Computed values

Formula, Symmetry, System, Functional, Remark, Result, lab value
tetragonal IrRhPt10, "I4/mmm, #139", at 1.5 GPa, HSE, -, density of states within about 0.4 eV of the Fermi level 1.103 states/eV per atom, -
orthorhombic Mn2C, "Pnnm, #58", -, MACE-MPA-0 (machine-learned potential), without LO-TO splitting, highest zone-center phonon 586 cm-1, -
rhombohedral RaPdBr6, "R-3m, #166", -, GGA-PBEsol, -, volume 29.8 Å³/atom, -
monoclinic K2InBr5, "C2, #5", -, LDA, -, electron effective mass 0.51 m_e, -
trigonal KLaGeF6, "P3, #143", -, r²SCAN, -, elastic constant C13 19.10 GPa; elastic constant C33 94.49 GPa; elastic constant C44 18.86 GPa; Poisson's ratio (Hill average) 0.264; longitudinal speed of sound in a polycrystal 4.066 km/s; transverse speed of sound in a polycrystal 2.303 km/s, -
tetragonal K2NaLiSe2, "P-4m2, #115", -, evGW@r2SCAN, -, theoretical smallest direct gap 4.792 eV, -
monoclinic Au2AsPS8, "C2, #5", -, r2SCAN+D3(BJ), -, formation energy -0.13 eV/atom, -
tetragonal TiMoCu, "P4/nmm, #129", -1.5% (100) biaxial strain, LAK, -, density of states within about 0.2 eV of the Fermi level 0.462 states/eV per atom, -
monoclinic Sc6In2GaS3, "C2/m, #12", -, LDA, doubtful: it includes the strain energy of another functional's geometry, formation energy -1.37 eV/atom, -
rhombohedral Si4Ge3Sn, "R3m, #160", -, HSE, -, volume 22.8 Å³/atom, -
tetragonal PdIn2, "I4/mcm, #140", -, r2SCAN+SOC, -, volume 20.5 Å³/atom, -
rhombohedral Ga7P3As2Sb2, "R3m, #160", -, HSE, -, electron effective mass 0.09 m_e, -
rhombohedral Y2Sc3In2N7, "R3m, #160", "-4.5% equibiaxial strain in (0001), other strain components zero", GGA-PBEsol, -, lowest optical phonon at the zone centre (negative if imaginary) 72.01 cm⁻¹, -
rhombohedral PtAu, "R-3m, #166", -, GGA-PBEsol, -, resistivity from phonons at 300 K (in the basal plane) 4.283 μΩ cm; resistivity from phonons at 300 K (along c) 3.256 μΩ cm; electron-phonon coupling constant λ 0.183; electrons' mean free path at 300 K 26.08 nm, "Au0.5Pt0.5 (alloy): resistivity 43.5 μΩ cm (quenched single-phase solid solution, approximate maximum near 50% Au)"
Pd3InSn2, Cmmm, -, rMS-RPBEl, -, density of states within about 0.4 eV of the Fermi level 0.334 states/eV per atom, -
tetragonal Pb3GeSe4, "P4/mmm, #123", -, HSE, -, lowest optical phonon at the zone centre (negative if imaginary) -129.4 cm⁻¹, -
orthorhombic Y2ZrTaAs2, "Immm, #71", -, PET-OMat-S (machine-learned potential), -, highest zone-centre vibration of the computed cell 230.3 cm⁻¹; energy of mixing from YZrAs and YTaAs in the I4/mmm structure 18.85 meV/atom, -
ScInPbCl6, P312, -, OFR2, -, volume 30.1 Å³/atom, -
tetragonal CsKLi2Se2, "P4mm, #99", -, PET-MAD-S 1.6 (machine-learned potential), -, lowest optical phonon at the zone centre (negative if imaginary) 65.17 cm⁻¹; mean lattice thermal conductivity at 300 K 1.336 W/(m K); lattice thermal conductivity across the c axis at 300 K 1.745 W/(m K); lattice thermal conductivity along the c axis at 300 K 0.517 W/(m K); mean lattice thermal conductivity at 300 K with a single isotope of each element 1.348 W/(m K), -
cubic IrLiIn2, "Fm-3m, #225", using the IrRhIn2 cell parameters, GGA-PBEsol, -, "density of states within about 0.2 eV of the Fermi level 0.356 states/eV per atom; mean Fermi velocity 9.105 10⁵ m/s; Drude plasma energy (mean over directions) 7.053 eV; resistivity times mean free path, ρλ (mean over directions) 9.482 10⁻¹⁶ Ω m²", -
rhombohedral Cd4HgTe5, "R3m, #160", -, GGA-PBEsol, -, formation energy -0.33 eV/atom, -
orthorhombic BaZnTe2O7, "Ama2, #40", at 7.5 GPa, HSE, -, volume 13.2 Å³/atom, "BaZnTe2O7 (Ama2) at ambient pressure: volume 14.12 Å³/atom (296 K, diffraction)"
monoclinic Ba2Ag5LaSe5S, "Cm, #8", +0.5% (010) biaxial strain, r²SCAN, -, static dielectric constant 14.6, -
hexagonal Ca2Cu2AsSb, "P-6m2, #187", +1.2% (10-10) biaxial strain, GGA-PBEsol, -, "density of states within about 0.2 eV of the Fermi level 0.197 states/eV per atom; energy relative to the unstrained cell 2.234 meV/atom; mean in-plane stress, positive in tension 1.389 GPa", -
KLaTi2O6, C2/m, +2% uniaxial strain along [010], HSE, -, theoretical smallest direct gap 5.166 eV, -
rhombohedral MgLa2ZrO6, "R3, #146", -, r²SCAN, doubtful, electron effective mass 2.19 m_e, -
monoclinic SrCu2Sn2, "C2/m, #12", +1% uniaxial deformation along [001], r²SCAN, -, lattice constant a 11.24 Å; lattice constant b 4.307 Å; lattice constant c 4.883 Å; density 6.687 g/cm³; mean distance to the nearest neighbour 2.718 Å; shortest distance from Sr to its first shell of neighbours 3.187 Å, "SrCu2Sn2 (C2/m): a = 11.197, b = 4.322, c = 4.859 Å (single crystal, diffraction, on the paper's own axes)"
orthorhombic InVO4, "Cmcm, #63", "+1.5% equibiaxial strain in (100), other strain components zero", r²SCAN, without LO-TO splitting, highest zone-center phonon 938 cm-1, unstrained InVO4 (Cmcm): highest zone-centre phonon 918 cm⁻¹ (Raman)
ThCr2Si2-type SrRh2As2, -, -, r²SCAN, -, lattice constant a 4.038 Å; lattice constant c 12.22 Å; density 7.390 g/cm³; mean distance to the nearest neighbour 2.620 Å; shortest distance from As to its first shell of neighbours 2.448 Å; longest distance from As to its first shell of neighbours 2.448 Å, "a = 4.112, c = 11.431 Å (single crystal, single-crystal X-ray diffraction)"
ZrMnCo3Cu, R3m, -, AM05, -, magnetic moment 0.77 μB/atom, -
rhombohedral Mg2CdZnSe4, "R3m, #160", -, DD-r2SCANH, -, theoretical smallest direct gap 2.930 eV, -
B2NSb, R3m, -, r2SCAN+rVV10, -, density of states within about 0.2 eV of the Fermi level 0.134 states/eV per atom, -